DFT results

PBEsol predicts that Sc2InGaSe6 in R3 (+2% biaxial strain in the (0001) plane, other dimensions held) has an energy relative to the unstrained cell of 8.755 meV/atom and a mean in-plane stress, positive in tension of 2.969 GPa.

HSE06@PBE gives zinc-blende ZnSe in F-43m (+3% biaxial strain in the (111) plane) a computed smallest direct gap of 1.752 eV. When ZnSe (F-43m) is measured, the band gap is 2.7 eV (p-type).

r²SCAN predicts that CsRbSiBrI5 in Imm2 (+0.8% biaxial strain in the (001) plane) has a volume of 41.4 Å³ per atom.

PBEsol gives a sheet of GeBi2Te4 a mean electron effective mass of 0.10 electron masses.

rSCAN gives Sr2HfTiO6 in P4/mbm (remark: doubtful) a mean electron effective mass of 0.69 electron masses.

PBE gives Pb2ZrTiO6 in P4/mmm a volume of 13.6 Å³ per atom.

PBE gives MnNi3 in P4/mmm a lattice constant a of 2.513 Å, a lattice constant c of 7.085 Å, a density of 8.575 g/cm³, a mean distance to the nearest neighbour of 2.503 Å, a shortest distance from Ni to its first shell of neighbours of 2.500 Å and a longest distance from Ni to its first shell of neighbours of 2.518 Å.

vdW-DF-C09 predicts that CdSiAsCl in P3m1 (remark: doubtful) has a density of states within about 0.2 eV of the Fermi level of 0.225 states/eV per atom.

HSE06 predicts that a sheet of BiSbSe2Te has a computed band gap of 1.32 eV.

PBEsol predicts that V3CrO8 in Cmmm (+1.5% biaxial strain in the (001) plane, other dimensions held) has a net magnetic moment of 0.41 μB per atom.

PBEsol predicts that Sc2Ni2SnS in R3m (+2% biaxial strain in the (0001) plane) (remark: doubtful) has a density of states within about 0.2 eV of the Fermi level of 0.137 states/eV per atom.

PET-OMat-S (machine-learned potential) predicts that WNb3 in P4/mmm (on the lattice of WMo3) has an elastic constant C44 of 35.34 GPa, a Poisson's ratio (Hill average) of 0.426, a longitudinal speed of sound in a polycrystal of 5.584 km/s, a transverse speed of sound in a polycrystal of 2.004 km/s and an elastic Debye temperature of 269.7 K.

PBE+D3(BJ) predicts that cubic Li3Bi in Fm-3m (-0.75% uniaxial strain along [111]) has a mean electron effective mass of 0.34 electron masses.

PET-OMat-S (machine-learned potential) predicts that YNbO4 in Cmmm has a volume of 13.7 Å³ per atom. As measured, YNbO4 (C2/c) has a volume of 12.22 Å³/atom (diffraction).

PW91 predicts that PdNi3 in Cmmm has a net magnetic moment of 0.57 μB per atom. Experimentally, Ni0.75Pd0.25 (alloy, Fm-3m) has a saturation moment per atom of 0.59 μB.

PBE predicts that MgPb4SSe4 in I4mm (+2.4% biaxial strain in the (110) plane) has a mean electron effective mass of 0.34 electron masses.

LDA (VWN) gives SnZrS2 in R-3m (at 1 GPa) a density of states within about 0.2 eV of the Fermi level of 0.562 states/eV per atom and a mean Fermi velocity of 5.447 10⁵ m/s.

PBE predicts that CdZn3Se3Te in Pmm2 (+3.6% shear strain between [010] and [100]) has a hole mass (harmonic mean over directions) of 0.182 m_e, an energy relative to the unstrained cell of 1.521 meV/atom and a shear stress of 0.509 GPa.

PET-MAD-S 1.6 (machine-learned potential) gives Pt4Pd2Si3 in Amm2 (remark: without LO-TO splitting) a highest zone-center phonon frequency of 390 cm⁻¹.

r²SCAN gives GeSiO4 in P-6m2 a mean electron effective mass of 0.54 electron masses.

HSE06 gives Ag2Ca2SbAs in Pmm2 a computed band gap of 0.00 eV.

HSE06 predicts that half-Heusler TiCoAs in F-43m (at 10 GPa) has a computed band gap of 1.93 eV.

r²SCAN+D3(BJ) gives demicheleite-(Cl) (BiSCl) (-1% biaxial strain in the (001) plane) a computed band gap of 2.21 eV. Experimentally, unstrained BiSCl (Pnma) has a band gap of 1.9 eV (powder).

TASK predicts that Cu2ZnGeTe4 in I-42m (remark: doubtful: the gap is so narrow that the bands may be crossed or inverted) has a computed smallest direct gap of 0.226 eV.